Simulation summary

| Compound | Symmetry | System | Functional | Remark | Calculated band gap [eV] | experimental value |
|---|---|---|---|---|---|---|
| Li2SmAu3 | P4/mmm | - | r2SCAN | 4f levels left out | 0.0 | - |
| beta-Mg$_2$P$_2$O$_7$ | C2/m | - | an optimally tuned hybrid | - | 9.6 | - |
| BaCaHgTe$_3$ | Cmcm | - | HSE06 | - | 1.6 | - |
| SrCaLaSbO$_6$ | P$\bar{1}$ | - | HSE06 | - | 5.3 | - |
| Zn$_2$SnGeN$_4$ | Pmn2$_1$ | - | DD-r²SCANH with spin-orbit coupling | - | 2.2 | - |
| In$_{24}$VAs$_7$O$_{56}$ | C2 | - | G0W0 with spin-orbit coupling | - | 3.0 | - |
| K$_2$CrO$_3$ | C2/c | - | HSE06 | - | 3.5 | - |
| Bi4GeTe7 | P-3m1 | - | HSE06 with spin-orbit coupling | - | 0.0 | band gap 0.21 eV (powder, temperature dependence of resistivity in the intrinsic region) |
| Li$_8$SnO$_6$ | R$\bar{3}$ | - | HSE06 | - | 6.0 | - |
| Ca$_2$(C$_2$O$_4$)Cl$_2$·2H$_2$O | C2/m | - | r2SCAN | - | 4.1 | - |
| 1T-TiTe2 | P-3m1 | - | rev-vdW-DF2 | - | 0.0 | band gap 0 eV (metallic, no gap) |
| rynersonite (CaTa$_2$O$_6$) | - | - | HSE06 | - | 5.1 | CaTa2O6 (phase not stated): band gap 4.0 eV |
| mitrofanovite Pt$_3$Te$_4$ | - | - | HSE06 | - | 0.0 | band gap 0 eV (trigonal layered mitrofanovite, metallic, no gap) |
| Rb$_2$CN$_2$ | C2/m | start: r²SCAN | GW (G0W0 from r²SCAN) | - | 5.5 | - |
| ikunolite (Bi$_4$S$_3$) | - | - | HSE06 | - | 0.0 | - |
| HgCdTeS | Pmc2$_1$ | - | HSE06 | - | 0.7 | - |